DFT results

Formula; Symmetry; System; experiment; Method; Remark; Result
K2HfF6 (potassium fluorohafnate); P-62m; -; -; DFT (r2SCAN); -; formation energy from the elements -3.69 eV atom⁻¹
příbramite (copper antimony diselenide); -; -; band gap = 1.09 eV; HSEsol; -; "calculated smallest valence-to-conduction band separation at the same k-point 1.33 eV; calculated energy gap including spin-orbit interaction 1.19 eV; mass per unit volume 6.18 g/cm3; energy above the convex hull of competing phases -27 meV/atom"
Mn7O6Br2; P-4m2; -; -; r²SCAN+U; -; "magnetisation μ₀M with spins free to rotate 0.11 T; energy of the FM state above the lowest magnetic order (collinear or noncollinear) 159 meV per magnetic atom"
CsMgBr3 (cesium magnesium tribromide); P63/mmc; -; -; DFT (r2SCAN); -; magnetization M 0.00 μ_B/atom
Mg(BF4)I; P3; -; -; hybrid DFT (HSE06); -; calculated band gap Eg 5.06 eV
Ba2LuTaO6; Fm-3m; -; -; DFT (r2SCAN); -; "energy released on reacting with solid Si 0.60 eV per Si atom; first-step silicon uptake by weight of starting material 7.2 %"
Sm4Mg13Ni4Cd3; Cmmm; -; -; DFT (r2SCAN); -; volume per atom 21.3 A^3/atom
NaErP2S6; P-1; -; -; hybrid DFT (HSE06); 4f levels left out; calculated band gap Eg 3.57 eV
SrI2 (strontium diiodide); I41/amd; -; SrI2 (Pbca): volume = 41.18 Å³/atom (diffraction); r²SCAN+rVV10; -; volume per atom 47.6 A^3/atom
Na2ZnS2; P-4m2; -; -; DFT (r2SCAN); -; volume per atom 19.4 A^3/atom
Zn2CoMnO4; Pc; -; -; r²SCAN+U+rVV10; -; magnetization M 0.00 μ_B/atom
Lu2O2(CN2); P-3m1; -; -; DFT-PBE; -; "mass per unit volume 7.46 g/cm3; energy above the convex hull of competing phases -28 meV/atom; cohesive energy 6.82 eV atom⁻¹"
Ba2Au(PO4)2; C2/m; -; -; DFT (r2SCAN); -; "mass per unit volume 5.05 g/cm3; energy above the convex hull of competing phases 38 meV/atom; cohesive energy 5.38 eV atom⁻¹"
Sr2FeTaO6; P21/c; -; -; DFT (r2SCAN); -; "maximum on-site magnetic moment 3.94 μB; μ_0M_s 0.00 T; energy advantage of parallel spin alignment over the best alternative arrangement -31 meV per magnetic atom"
Tl3InS4; P-3m1; -; -; r²SCAN+rVV10; -; volume per atom 24.2 A^3/atom
Lu2CrFeSi4; Amm2; without spin polarization; -; DFT (r2SCAN); -; formation energy from the elements -0.39 eV atom⁻¹
Si3N2H3Cl7; Cm; -; -; r²SCAN+D4; -; "mass per unit volume 1.73 g/cm3; energy above the convex hull of competing phases 55 meV/atom"
Ca2Zn2TiN4; R-3m; -; -; DFT (r2SCAN); -; volume per atom 11.9 A^3/atom
Mn3Rh4Sb3; Imm2; -; -; r²SCAN+rVV10; -; "maximum on-site magnetic moment 4.01 μB; μ_0M_s 0.85 T; magnitude of the spin polarisation of the Fermi-level density of states 39 %; energy advantage of parallel spin alignment over the best alternative arrangement 54.8 meV per magnetic atom"
SrMn5O6; P31m; -; -; PBE+U; -; volume per atom 15.0 A^3/atom
AgFeO2; Pna21; -; -; r²SCAN+U; -; formation energy from the elements -1.08 eV atom⁻¹
HfAg2Cd; Fm-3m; -; -; DFT (r2SCAN); -; bulk modulus K 119 GPa
Y2GeTe; I41/amd; -; -; DFT-PBE; -; volume per atom 27.7 A^3/atom
CaPd2Sb; Fm-3m; -; -; DFT-PBE; -; bulk modulus K 83 GPa